Calculated properties

compound  symmetry  case  functional  volume per atom [Å³/atom]  measured
Ni₃Co  I4/mmm  -  DFT-PBEsol  10  -
carbon bisulfide  P4₂/mnm  -  r2SCAN+D3(BJ)  27  -
CaH2  P42/mnm  -  OFR2  15  CaH2 (Pnma): volume = 12.23 Å³/atom (293 K, diffraction)
Ti₄MgCaO₁₀  Amm2  -  DFT-HSE06  14  -
ordered GaTe₀.₅S₀.₅  P4/mmm  under 2 GPa  PET-OMAD-S (machine-learned potential)  21  -
Sn2HgBi2  I4/mmm  -  optB86b-vdW  35  -
Ca₂HFBr₂  P4̄m2  -  r2SCANh  20  -
Sn₆CoLa  P4/mmm  under 1 GPa  DFT-r2SCAN  26  -
Ga₃N₂P  Cmc2₁  -  DFT-HSE06  14  -
B2 NiMn  Pm-3m  +1% uniaxial strain along [001]  DFT-HSE06  13  unstrained NiMn (Pm-3m): volume = 13.23 Å³/atom (diffraction)
GaK₆BAs₄  C2  -  DFT-PBEsol  33  -
AgCdHgBSe4  I-4  +2% uniaxial strain along [100]  DFT-PBEsol  23  -